As measured, C8H10 (P21/c) has a volume of 9.18 Å³/atom (160 K, diffraction). At the r²SCAN+rVV10 level, C$_8$H$_{10}$ in P2$_1$/c, #14 shows a volume of 8.4 Å³ per atom.